Simulation summary

r2SCAN meta-GGA run on FeO in P42/mmc, on the lattice of CuO (remark: doubtful; without LO-TO splitting) finished: highest zone-center phonon frequency = 719 cm⁻¹ [measured: unstrained FeO (rock salt, Fm-3m): highest zone-centre phonon 320 cm⁻¹ (inelastic neutron scattering)]
PET-OMAD-S (machine-learned potential) run on InKCs2Br3Cl in Pm, no. 6 finished: formation energy = -1.59 eV per atom
r2SCAN+SOC run on AuRu2Y3 in P4/mmm, no. 123 finished: density of states within about 0.4 eV of the Fermi level = 0.469 states/eV per atom
RS-DDH run on MgRbSbI6 in P312, no. 149 finished: calculated smallest direct gap = 3.821 eV
PET-OMat-S (machine-learned potential) run on MgPtPd2 in P4/mmm, +1% biaxial strain in the (001) plane (remark: without LO-TO splitting) finished: highest zone-center phonon frequency = 257 cm⁻¹
DD-r2SCANH run on BaMoO4 (barium molybdate) in I4_1/amd, no. 141 finished: calculated band gap = 6.98 eV [measured: BaMoO4 (scheelite, I41/a): optical gap 4.3 eV (powder, solid-state synthesis at 900 C, crystallite size 154 nm, UV-Vis absorption)]
r2SCAN meta-GGA run on Pb2GeSSe5 in P3m1, no. 156 (remark: doubtful: it includes the strain energy of another functional's geometry) finished: formation energy = -0.07 eV per atom
HSE06 hybrid DFT run on Sn2SiC in P3m1, no. 156 (remark: doubtful) finished: density of states within about 0.2 eV of the Fermi level = 0.276 states/eV per atom
DFT (PBEsol) run on Pb4SrBaTe6 in C2/m, no. 12, -3.6% [010] uniaxial strain (remark: doubtful) finished: mean electronic relative permittivity = 16.06, long-wavelength refractive index (mean over directions) = 4.008
DFT (PBEsol) run on La6GaFeO2 in Fm-3m (remark: not the ground state) finished: net magnetic moment = 0.30 μB per atom
optPBE-vdW run on GaIrSr2N in P4/mmm, no. 123 finished: volume = 22.9 Å³ per atom
PET-OMAD-S (machine-learned potential) run on Cu2Be2Ca3As4 in P-3m1, no. 164 (remark: without LO-TO splitting) finished: highest zone-center phonon frequency = 471 cm⁻¹